DFT-r2SCAN run on Cu3Li4 in I4/mmm finished: calculated VBM–CBM gap = 0.00 eV
DFT-PBEsol run on Na2HgSnS2Te2 in Fmm2 finished: calculated VBM–CBM gap = 0.00 eV
HSE06@PBE run on AlIn2P3 in Cm finished: calculated VBM–CBM gap = 2.18 eV
DFT-HSE06 run on AgInTe2 in I-42d, at 2 GPa finished: calculated VBM–CBM gap = 1.09 eV; vs expt.: AgInTe2 (chalcopyrite, I-42d) at ambient pressure: band gap = 0.95 eV (thermal gap at 0 K)
DFT-r2SCAN run on Ca4SeSr2Te5 in C2/m finished: calculated VBM–CBM gap = 2.01 eV
rev-vdW-DF2 run on Mo3NbSe6Te2 in P3m1, +1.6% biaxial strain in the (0001) plane finished: calculated VBM–CBM gap = 0.00 eV
DFT-PBEsol run on Ni3In4Sn in P4mm finished: calculated VBM–CBM gap = 0.00 eV
HSEsol run on Ta3Te8W in P-6m2 finished: calculated VBM–CBM gap = 0.00 eV
MS-PBEl run on Al3AsB4N6 in R3m, +0.8% biaxial strain in the (0001) plane finished: calculated VBM–CBM gap = 0.00 eV
MS1 run on C2Cl4N3P in Cmcm, -1.5% biaxial strain in the (010) plane finished: calculated VBM–CBM gap = 4.14 eV
DFT-r2SCAN run on Pb3SSe5Sn3 in P3m1 finished: calculated VBM–CBM gap = 0.29 eV
DFT-HSE06 run on BrCs2F2I3 in I4mm finished: calculated VBM–CBM gap = 2.41 eV
AM05 run on As2Mo in C2/m, +3.6% biaxial strain in the (001) plane finished: calculated VBM–CBM gap = 0.00 eV; vs expt.: unstrained As2Mo (C2/m): band gap = 0 eV (a metal, no gap)
DFT-PBEsol run on Hf3ZrAs4O2 in Amm2 finished: calculated VBM–CBM gap = 0.00 eV
SOGGA run on AlBa2Ir in R3m finished: calculated VBM–CBM gap = 0.00 eV
DFT-HSE06 run on Fe2P-type GePt2 finished: calculated VBM–CBM gap = 0.00 eV
DFT-r2SCAN run on Ir4CuZnGa2 in P4/mmm finished: calculated VBM–CBM gap = 0.00 eV
DFT-HSE06 run on TaNb3B4 in Pm-3m, +0.8% uniaxial strain along [110] finished: calculated VBM–CBM gap = 0.00 eV
DFT-HSE06 run on 1T-PdSe2, +1.2% shear strain between [0001] and [1-100] finished: calculated VBM–CBM gap = 0.00 eV; vs expt.: unstrained PdSe2 (distorted pyrite-type orthorhombic, Pbca): band gap = 0.4 eV
DFT-r2SCAN run on Ca2O8STe in P-4m2 finished: calculated VBM–CBM gap = 3.89 eV
evGW0@r2SCAN run on GeInS3 in C2/m finished: calculated VBM–CBM gap = 1.99 eV
r2SCAN+SOC run on CaIrLaZn in Amm2, -2.25% uniaxial strain along [001] finished: calculated VBM–CBM gap = 0.00 eV
HSE06+D3 run on Bi2Se3 in C2/m, at 2 GPa finished: calculated VBM–CBM gap = 0.71 eV; vs expt.: Bi2Se3 (quintuple-layer structure, R-3m) at ambient pressure: band gap = 0.3 eV (ARPES)
HSE12s run on BMg3N3 in P4/mmm, +1.5% uniaxial strain along [001] finished: calculated VBM–CBM gap = 1.52 eV
DFT-r2SCAN run on K2Rb2SeTe in Imma finished: calculated VBM–CBM gap = 2.43 eV
DFT-HSE06 run on KGaSe2 in I-42d, on the lattice of KInSe2 finished: calculated VBM–CBM gap = 2.43 eV
DFT-HSE06 run on Ir5Ta3Ti3W in Cmm2, at 2.5 GPa finished: calculated VBM–CBM gap = 0.00 eV
DFT-HSE06 run on zircon-type O4SiZr, +1% biaxial strain in the (110) plane finished: calculated VBM–CBM gap = 6.45 eV; vs expt.: unstrained O4SiZr (I41/amd): band gap = 7.1 eV (estimate from synchrotron-excited luminescence spectra)
rev-vdW-DF2 run on AgIn5La in P4/mmm finished: calculated VBM–CBM gap = 0.00 eV
DFT-HSE06 run on CaO3Sb in R-3, +4.5% shear strain between [11-20] and [0001] finished: calculated VBM–CBM gap = 2.51 eV
DFT-PBEsol run on TiAl3-type Pd3In in I4/mmm, -1.5% uniaxial strain along [100] finished: calculated VBM–CBM gap = 0.00 eV
r2SCANh run on C14H14Cl2N2OZn in P-1, at 3 GPa finished: calculated VBM–CBM gap = 2.43 eV